Computed values

We ran HSE06 on monoclinic Pa2SeCl8 in C2/m and found that its calculated band-gap energy is 2.65 eV.
When FeV5(PO4)6 in P1 is calculated with HSE06, the calculated band-gap energy is 1.97 eV.
When orthorhombic Ba3NbAs4 in Pnma is calculated with HSE06, the calculated band-gap energy is 0.00 eV.
When triclinic C14H16CuN8O10 in P-1 is calculated with r2SCAN+rVV10, the calculated band-gap energy is 1.54 eV.
When monoclinic Rb2Li2CeS4 in C2/m is calculated with HSE06, the calculated band-gap energy is 2.21 eV.
When Ba2CuTeO6 in I4/mmm is calculated with r2SCAN+U, the calculated band-gap energy is 1.39 eV.
We ran r²SCAN on La4CuAl3 in P4/mmm and found that its calculated band-gap energy is 0.00 eV.
When Na2PbPa2O7 in Imm2 is calculated with HSE06, the calculated band-gap energy is 4.89 eV.
When rhombohedral Na4Pu3HfTe8 in R-3m is calculated with r2SCAN+rVV10, the calculated band-gap energy is 0.00 eV.
We ran HSE06 on Sm4Mo4O11 in Pbam (remark: In HSE06's run a moment on Mo fell from 1.31 to 0.00 μB. In many like cases that we examined, a state that kept its moment lay lower in HSE06, so this gap may be a higher state's, and far off; 4f levels left out) and found that its calculated band-gap energy is 0.71 eV.
We ran HSE06 on monoclinic CeAcN2I in P21/m and found that its calculated band-gap energy is 2.60 eV.
When YbMo6Se8 (R-3) is measured, the band gap is 0 eV (hR15, a metal, no gap). When Chevrel phase YbMo6Se8 is calculated with HSE06, the calculated band-gap energy is 0.00 eV.
When AlCr3VS8 in R3m is calculated with HSE06, the calculated band-gap energy is 1.47 eV.
We ran HSE06 on tetragonal K4NpS5 in I4/m and found that its calculated band-gap energy is 1.51 eV.
When AgAuSe in P21 is calculated with HSE06, the calculated band-gap energy is 0.13 eV.
We ran r2SCAN+rVV10 on monoclinic K2TlNpTe4 in P2/m and found that its calculated band-gap energy is 0.00 eV.
We ran HSE06 on C14H15ClO2 in P21 and found that its calculated band-gap energy is 4.91 eV.
When tetragonal Cd4MnSeS4 in I-4 is calculated with HSE06, the calculated band-gap energy is 2.22 eV.
We ran HSE06 on tetragonal Sr2Pd3PtBi4 in P-4m2 and found that its calculated band-gap energy is 0.00 eV.
When orthorhombic Na2Si2S5 in Cmcm is calculated with HSE06, the calculated band-gap energy is 4.56 eV.
When monoclinic LaAlTe3 in C2/m is calculated with r2SCAN+rVV10, the calculated band-gap energy is 0.99 eV.
We ran HSE06 on tetragonal NaInGeSe4 in I-4 and found that its calculated band-gap energy is 2.69 eV.
When EuCu3Mn4O12 in Im-3 is calculated with HSE06, the calculated band-gap energy is 0.00 eV.
We ran HSE06 on monoclinic Cs2SeS4 in C2/m and found that its calculated band-gap energy is 2.19 eV.
We ran HSE06 on Cr3RhTe8 in R-3m and found that its calculated band-gap energy is 0.00 eV.
When AlCrF5 in Immm is calculated with HSE06, the calculated band-gap energy is 3.44 eV.
We ran HSE06 on monoclinic Rb2KTlCl6 in P21/c and found that its calculated band-gap energy is 3.89 eV.
In the lab, CsEuCl3 (P4/mbm) shows an optical gap of 2.91 eV (powder, diffuse reflectance). We ran HSE06 on cubic CsEuCl3 and found that its calculated band-gap energy is 2.93 eV.
When Sc3Cu2Zn in P-3m1 is calculated with r²SCAN, the calculated band-gap energy is 0.00 eV.
When orthorhombic NiPt2 in Cmcm is calculated with HSE06, the calculated band-gap energy is 0.00 eV.
We ran HSE06 on K2LaYTe4 in P2/m and found that its calculated band-gap energy is 2.05 eV.
When monoclinic S5I2O18 in C2/c is calculated with HSE06, the calculated band-gap energy is 4.36 eV.